Calculated properties

vdW-DF-C09 predicts that IrOS in Cmmm has a calculated band gap of 0.00 eV.
HSEsol gives ordered Hf0.75Zr0.25O2 in P4/mmm a calculated band gap of 4.98 eV.
PBEsol predicts that Cd4SSeTe2 in Pm (-3% (001) biaxial strain) (remark: doubtful: the gap is so narrow that the bands may be crossed or inverted) has a calculated band gap of 0.02 eV.
AM05 predicts that GaBAsSb in P3m1 has a calculated band gap of 0.00 eV.
PBEsol predicts that Mg2SiGeN4 in Pc (+0.75% biaxial strain in the (010) plane) has a calculated band gap of 3.35 eV.
PBE predicts that LaCeBr6 in P-6 (uniaxially strained by +3% along [0001], zero transverse strain) (remark: doubtful) has a calculated band gap of 0.00 eV.
RPBE gives ordered MnGa0.5Al0.5 in Pmmm (collinear AFM, moments changing sign from one (100) plane to the next) a calculated band gap of 0.00 eV.
optB88-vdW gives M'-YTaO4 in P2/c (-0.5% uniaxial strain along [010]) a calculated band gap of 4.05 eV. In experiments on YTaO4 (P2/c), the optical gap is 5.1 eV (at an unstated temperature, from absorption and luminescence, on a powder).
HSEsol gives Ba2ZrSnO6 in Fm-3m a calculated band gap of 5.90 eV. Experimentally, BaZr0.5Sn0.5O3 (alloy, Pm-3m) has a band gap of 4.2 eV (UV-vis diffuse reflectance at room temperature).
PBEsol gives NiZnInSb in P3m1 (+1% (0001) biaxial strain) a calculated band gap of 0.00 eV.
PBEsol gives Sn2GeSiO8 in Pmmm a calculated band gap of 1.12 eV.
PBEsol predicts that LaIn2N3 in P-3m1 (P-3m1 configuration, 33% heteroatomic pairs) has a calculated band gap of 0.33 eV.
PBE predicts that LiAu7O4 in C2/m has a calculated band gap of 0.47 eV.
r2SCAN predicts that ordered RuGe0.25Si0.75 in R3 (uniaxially strained by +2.4% along [0001], zero transverse strain) has a calculated band gap of 0.21 eV.
optB86b-vdW gives FePd3Ni3Al in P-4m2 a calculated band gap of 0.00 eV.
PBE+rVV10L predicts that MoNbSe4 in P-6m2 has a calculated band gap of 0.00 eV.